{"formula": "PtPdSe2S2", "sg": "P21/c", "case": "+0.8% biaxial strain in the (001) plane", "xc": "DFT-PBE", "remark": "doubtful: it relaxed to a cell whose proportions differ from the given one's by over 8%", "average electron effective mass [m_e]": 0.83}
{"formula": "Ta2NbCo9", "sg": "P-3m1", "case": "at 2.5 GPa", "xc": "DFT-r2SCAN", "V/N [Å^3/atom]": 11.6}
{"formula": "Nb4S3Te5", "sg": "Pm, monoclinic", "xc": "rev-vdW-DF2", "E_f [eV/atom]": -0.70}
{"formula": "Pb8SeTe7", "sg": "C2/m", "case": "-0.8% uniaxial strain along [010]", "xc": "DFT (LDA)", "harmonic average of the effective mass of holes over crystal directions [m_e]": 0.074, "strain energy E_s [meV/atom]": 0.363, "uniaxial stress (+ tensile, − compressive) [GPa]": -0.463}
{"formula": "ZrSi2O6", "sg": "C222, orthorhombic", "case": "-1% uniaxial strain parallel to [100]", "xc": "optB88-vdW", "average electron effective mass [m_e]": 0.66}
{"formula": "SnGeSi2O8", "sg": "Immm", "xc": "DFT-PBEsol", "lowest ω_opt(Γ) (< 0 if imaginary) [1/cm]": 132.4, "mean electronic dielectric constant ε_∞": 3.995, "n_∞ (orientational average)": 1.999}
{"formula": "tungsten(VI) oxide (WO3)", "sg": "Pm-3m, cubic", "case": "+0.75% equibiaxial strain in (110)", "xc": "SevenNet-0 (machine-learned potential)", "lowest ω_opt(Γ) (< 0 if imaginary) [1/cm]": -146.9}
{"formula": "wurtzite aluminum antimonide", "sg": "P6_3mc, hexagonal", "lab value": "AlSb (F-43m): volume 28.86 Å³/atom (diffraction)", "xc": "WC", "V/N [Å^3/atom]": 29.1}
{"formula": "NaBH4", "sg": "P42/nmc", "case": "started as P-421c", "lab value": "a = 4.354, c = 5.907 Å (tetragonal, 78 K, body-centred cell, X-ray diffraction); NaBH4 (phase not stated): density 1.07 g/cm³ (298 K, cubic crystals)", "xc": "DFT-PBEsol", "density [g cm⁻³]": 1.194, "mean nearest-neighbor separation [Å]": 1.428, "unit-cell parameter a [Å]": 4.259, "c-axis lattice parameter [Å]": 5.798, "minimum pair distance r_min around Na sites [Å]": 2.415}
{"formula": "In2GaAsSb2", "sg": "Pmn2_1, orthorhombic", "case": "+1.2% uniaxial strain parallel to [100]", "xc": "DFT (LDA)", "V/N [Å^3/atom]": 29.8}
{"formula": "FeCr2S2Se2", "sg": "C2/m, monoclinic", "case": "-0.8% equibiaxial strain in (001)", "xc": "vdW-DF-C09", "total magnetic moment per atom [Bohr magnetons per atom]": 0.30}
{"formula": "Zn2SSe", "sg": "P-4m2", "case": "+0.8% biaxial strain in the (110) plane", "xc": "DFT-PBE", "strain component in the direction normal to (110) [%]": -0.924}
{"formula": "SnHf3Se8", "sg": "P-4, tetragonal", "xc": "DFT (LDA)", "remark": "doubtful: it relaxed to a cell whose proportions differ from the given one's by over 8%", "E_f [eV/atom]": -0.73}
{"formula": "In3GaAl2N6", "sg": "P3m1, trigonal", "case": "+2.4% equibiaxial strain in (11-20)", "xc": "PET-OMat-S (machine-learned potential)", "V/N [Å^3/atom]": 13.9}
{"formula": "TiPtSe2Te2", "sg": "P-3m1, trigonal", "case": "3 GPa", "xc": "rev-vdW-DF2", "V/N [Å^3/atom]": 22.7}
{"formula": "LaMnCu", "sg": "Imma, orthorhombic", "xc": "DFT-PBE", "remark": "not the ground state", "total magnetic moment per atom [Bohr magnetons per atom]": 0.89}